Al2GaN3 (Pm) by DFT-PBE (remark: doubtful: it includes the strain energy of another functional's geometry) -> heat of formation -1.07 eV per atom
Rb2TaNbO6 (P4/mmm) by optB88-vdW -> heat of formation -2.99 eV per atom
ScVCl6 (P-31m) by vdW-DF-cx -> heat of formation -1.93 eV per atom
cubic Na2S by PET-OMAD-S (machine-learned potential) -> heat of formation -1.07 eV per atom; vs measured: formation enthalpy -366.2 kJ/mol (298 K, evaluated thermochemical data)
SiO2 (Ima2) by rSCAN -> heat of formation -3.06 eV per atom; vs measured: SiO2 (α quartz, P3121): formation enthalpy -911 kJ/mol (298.15 K)
In6Al2N7Sb (Cm) by PET-OMat-S (machine-learned potential) -> heat of formation -0.07 eV per atom
FeCoNi2 (F-43m) by DFT-PBEsol -> heat of formation 0.05 eV per atom
SnSSe (C2), C2 ordering by DFT (r2SCAN) -> heat of formation -0.40 eV per atom
Zr2PtCu (P4/mmm) by revPBE (remark: doubtful: it includes the strain energy of another functional's geometry) -> heat of formation -0.52 eV per atom
MnFeCo3Pt3 (Pmmm) by DFT (LDA) -> heat of formation -0.06 eV per atom
Sn2SiGe3 (P3m1) by DFT (r2SCAN) -> heat of formation 0.13 eV per atom
GaAlNSb (P3m1) by MACE-MPA-0 (machine-learned potential) -> heat of formation -0.38 eV per atom
ZrSSe (Imma) by PET-OMat-S (machine-learned potential) -> heat of formation -1.45 eV per atom
ordered PbHf0.5Ti0.5O3 (P4/mmm) by DFT-PBEsol -> heat of formation -2.48 eV per atom
ordered In0.8Ga0.2P (Cm) by PET-OMat-S+D3(BJ) (machine-learned potential) -> heat of formation -0.22 eV per atom
La3Ti2N3O4 (I-4m2) by DFT-PBE (remark: doubtful: it includes the strain energy of another functional's geometry) -> heat of formation -2.50 eV per atom